Simulation summary

Within DFT (PBEsol), Ni3Pd in Pmmm, no. 47 is found to have a density of electronic states g(E) within roughly 0.2 eV on either side of the Fermi level of 1.655 states/eV per atom, an average Fermi velocity of 2.203 10⁵ m/s, a spin polarization P close to the Fermi level of -78.69 %, an arithmetic mean of the Voigt and Reuss shear moduli of 87.34 GPa, a VRH Young's modulus of 231.0 GPa and a maximum atom-resolved spin moment of 0.698 μ_B.

A (0 1 0) slab of GeN4Si2 in P21/m, no. 11 (4.4-Å-thick slab) was studied in DFT (PBEsol), where its theoretical Eg (direct) equals 0.744 eV.

Within PET-OMAD-S (machine-learned potential), ordered In0.5Ga0.1Al0.4As0.2Sb0.8 in C2, no. 5 is found to have an incompressibility of 47 GPa.

Within r2SCAN meta-GGA, the (111) surface of CuAu3 in Pm-3m (6.9 Å film) (remark: doubtful) is found to have a density of electronic states g(E) within roughly 0.2 eV on either side of the Fermi level of 0.398 states/eV per atom.

ordered In0.6Ga0.4P0.6As0.4 in Cm, no. 8 was studied in PBE+D3(BJ) (remark: doubtful: it includes the strain energy of another functional's geometry), where its heat of formation equals -0.24 eV/atom.

A two-dimensional structure of 3R-NbSe2 (2 monolayers) was studied in PBE+D3(BJ), where its mean nearest-neighbour distance equals 2.594 Å, its z_max − z_min of the atomic positions equals 9.620 Å and its average layer-to-layer distance equals 6.248 Å.

Within DFT-LDA, a (10-10) slab of CaGa2 in P63/mmc, no. 194 (7.8-Å-thick slab) is found to have a surface energy γ of 1.65 J/m².

A (1 1 0) slab of zircon-type AsO4Y (10.0-Å-thick slab) was studied in r2SCAN meta-GGA, where its theoretical electronic band gap equals 4.27 eV.

When Ba2ZnTeO6 (12-layer polytype, R-3m) is measured, the bulk modulus is 108 GPa (powder, synchrotron X-ray diffraction in a diamond anvil cell with neon). Within MACE-MPA-0 (machine-learned potential), Ba2ZnTeO6 in Fm-3m is found to have an incompressibility of 99 GPa.

The (0001) surface of beta-Ge3N4 in P63/m (7.8 Å film) was studied in DFT (PBEsol), where its conduction band minimum below the vacuum level equals 5.39 eV.

A (0 1 0) slab of Li2O3Ti in C2/c, no. 15 (8.6-Å-thick slab) was studied in MACE-MPA-0 (machine-learned potential), where its surface energy γ equals 1.76 J/m².

A (1 0 0) slab of Te4TiZn in P2/m, no. 10 (17.7-Å-thick slab) was studied in DFT (PBEsol), where its WF equals 5.08 eV.

Measurements on AgBr (Fm-3m) find a volume of 24.07 Å³/atom (diffraction). wurtzite AgBr in P63mc was studied in DFT-LDA, where its cell volume per atom equals 28.1 Å^3/atom.

Within DFT (PBEsol), a (11-20) slab of In2NP in P3m1, no. 156 (5.7-Å-thick slab) is found to have a conduction band minimum below the vacuum level of 4.62 eV.

Within DFT (PBEsol), a neutral oxygen-site vacancy (site 2 of 4) in ordered TiGe0.5Si0.5O4 in C2, no. 5 (24-site supercell, all Δμ = 0 relative to the elemental phases) is found to have a defect formation energy of 5.50 eV.

Within r2SCAN meta-GGA, SnGeCSi5 in Cm is found to have a heat of formation of 0.29 eV/atom.

Within DFT (PBE), Cd3Mg3S3SeTe2 in P31m, no. 157 is found to have a cell parameter a of 7.514 Å and a unit-cell edge length c of 7.024 Å.

Within HSE06@PBE, a two-dimensional structure of AlGa2Li3S6 in C2, no. 5 (1 monolayer) is found to have an ionisation energy of 7.70 eV.

Within DFT (PBEsol), BiLaO6Sc2 in R3, no. 146 is found to have a static dielectric constant ε0 of 37.0.

Measurements on HfO3Sr (Pm-3m) find a = 4.08 Å (E2_1 (perovskite type), listed as cubic, diffraction). Within r2SCAN meta-GGA, cubic perovskite HfO3Sr is found to have a cell parameter a of 4.106 Å.

Within DFT (PBE), lead substituting for aluminum (next to 4 Ag and 8 Al) in AgAl3 in C2/m, no. 12 (1/27 substitution) is found to have a density of electronic states g(E) within roughly 0.4 eV on either side of the Fermi level of 0.355 states/eV per atom.

Within DFT (PBEsol), Ni3Sn3Bi in Cm is found to have a heat of formation of -0.21 eV/atom.

Within DFT (PBEsol), tantalum substituting for vanadium in FeRu2V in Fm-3m, no. 225 (25% Ta substitution) is found to have a density of electronic states g(E) within roughly 0.4 eV on either side of the Fermi level of 0.922 states/eV per atom, a spin polarization P close to the Fermi level of -16.58 %, a net spin magnetisation per cell of 17.08 μ_B and a maximum atom-resolved spin moment of 2.986 μ_B.

Measurements on NW (phase not stated) find a work function of 5 eV. Within DFT (PBEsol), a (10-10) slab of NW in P63mc, no. 186 (10.0-Å-thick slab) (remark: doubtful: the cells may differ in a second way, such as a distortion that only some of them made, so their differences needn't come from the stated change) is found to have a WF of 4.90 eV.

In the lab, Hf0.5Ti0.5O2 (orthorhombic, Pbcn) shows an optical gap of 3.42 eV (film, annealed, indirect allowed transition, XPS Hf:Ti 0.38:0.62, optical absorption). A (1 0 0) slab of ordered Hf0.5Ti0.5O2 in Pmma, no. 51 (3.9-Å-thick slab) was studied in HSE06 hybrid DFT, where its theoretical electronic band gap equals 4.40 eV.

Within DFT (PBEsol), a (10-10) slab of InLaPt in P-62m, no. 189 (6.6-Å-thick slab) is found to have a density of electronic states g(E) within roughly 0.2 eV on either side of the Fermi level of 0.818 states/eV per atom.

Within DFT (PBEsol), a (11-20) slab of HfN2V in P-6m2, no. 187 (5.9-Å-thick slab) (remark: doubtful: it includes the strain energy of another functional's geometry) is found to have a surface energy γ of 2.42 J/m².

Mg5S2Se3TeZn in Pm, no. 6 was studied in MACE-MPA-0 (machine-learned potential), where its incompressibility equals 47 GPa.

Within DFT (PBEsol), ordered Zr0.5Ti0.5O2 in I41/amd, no. 141 is found to have a cell volume per atom of 12.2 Å^3/atom.

Within r2SCAN meta-GGA, Ba3BiGaO2Sr3 in P-4m2, no. 115 is found to have a heat of formation of -1.54 eV/atom.

Within rSCAN, ordered GaP0.875Sb0.125 in Cm, no. 8 (remark: doubtful: it includes the strain energy of another functional's geometry) is found to have a heat of formation of -0.44 eV/atom.

Within DFT (PBEsol), HTaV in Cm, no. 8 is found to have a heat of formation of -0.17 eV/atom.